First-principles data

Task: estimate the GAM result for Al₆O in R3̄m (remark: doubtful: it includes the strain energy of another functional's geometry).
Answer: formation energy 0.2 eV per atom

Task: estimate the r²SCAN+SOC result for LaCrH₆ in R3̄m (remark: not the ground state).
Answer: magnetic moment 0.4 μB per atom

Task: estimate the r²SCAN+D3(BJ) result for xenon in Im3̄m ([001], [110] shear strain component = +2.4%).
Answer: electron effective mass 0.41 electron masses

Q: What does MACE-MPA-0 (machine-learned potential) give for CdSbTe₂Cl in C2/m?
A: The formation energy is -0.5 eV per atom.

Q: What does MACE-MPA-0 (machine-learned potential) give for Ga₄B₃As₇ in R3?
A: The volume is 19 Å³ per atom.

Task: estimate the r²SCAN result for BeCdSnSiP₄ in I4̄.
Answer: formation energy -0.2 eV per atom

Task: estimate the DFT-LDA result for Sc₄In₂GaN₇ in I4mm (remark: doubtful: it includes the strain energy of another functional's geometry).
Answer: formation energy -1.4 eV per atom

Q: What does B1WC give for C14H18Br2N2Pd in P-1 (at 2 GPa)?
A: The computed smallest direct gap is 3.716 eV.

Task: estimate the HSE result for PtCo₃Ni in R3m (+1.5% uniaxial deformation along [010], cell otherwise fixed) (remark: doubtful: the cell isn't fully relaxed).
Answer: density of states within about 0.2 eV of the Fermi level 0.402 states/eV per atom, spin polarisation near the Fermi level -38.17 %, largest spin moment on one atom 2.320 μB, energy relative to the unstrained cell -1.701 meV/atom and uniaxial stress, positive in tension -0.293 GPa

Task: estimate the HSE06+D3(BJ) result for LiGaSTe in P3m1.
Answer: density of states within about 0.2 eV of the Fermi level 0.224 states/eV per atom

Q: What does DFT-LDA give for BaSrPt in P4/nmm?
A: The density of states within about 0.2 eV of the Fermi level is 0.646 states/eV per atom.

Task: estimate the HSE result for Cd₃Zn₂Se₃Te₂ in Cm.
Answer: computed band gap 1.3 eV

Q: What does r²SCAN give for ZnHg₄Se₂Te₃ in I4̄m2?
A: The volume is 32 Å³ per atom.

Q: What does BEEF-vdW give for alpha-cristobalite SiO2 in P41212 (remark: without LO-TO splitting)?
A: The highest zone-center phonon is 1152 cm⁻¹.
As measured, it has a highest zone-centre phonon of 1196 cm⁻¹ (powder, infrared spectroscopy).

Task: estimate the GGA-PBEsol result for PuPt in Pm-3m.
Answer: density of states within about 0.2 eV of the Fermi level 3.716 states/eV per atom, mean Fermi velocity 1.421 10⁵ m/s, spin polarisation near the Fermi level 88.60 %, largest spin moment on one atom 4.898 μB and energy relative to the Cmcm structure 48.56 meV/atom

Task: estimate the r²SCAN result for BaAu₂SiS₃Se in P1.
Answer: volume 26 Å³ per atom

Task: estimate the PET-OMat-S (machine-learned potential) result for Cu₂Al₃ in I4/mmm.
Answer: volume 14 Å³ per atom

Task: estimate the GGA-PBEsol result for MgAuP in P6₃/mmc (pressurized to 12 GPa).
Answer: volume 16 Å³ per atom

Task: estimate the GGA-PBEsol result for Cu3Au-type NbIr₃.
Answer: bulk modulus 349 GPa

Q: What does HSE06+D3 give for C₄H₇BrINS₂ in Cc (-1.5% uniaxial strain parallel to [100])?
A: The computed band gap is 3.7 eV.

Task: estimate the DFT-LDA result for Ti₂Se₃ in R3̄m.
Answer: computed band gap 0.0 eV

Task: estimate the HSE result for La₂Y₃ScO₉ in P3m1.
Answer: computed band gap 4.8 eV

Task: estimate the HSE result for Al₃PtAu₂ in P4/mmm.
Answer: volume 15 Å³ per atom

Q: What does PET-OMat-S (machine-learned potential) give for Ni2CuSn in P4/mmm?
A: The elastic constant C44 is 75.09 GPa, the Poisson's ratio (Hill average) is 0.328, the longitudinal speed of sound in a polycrystal is 4.885 km/s, the transverse speed of sound in a polycrystal is 2.469 km/s and the elastic Debye temperature is 347.6 K.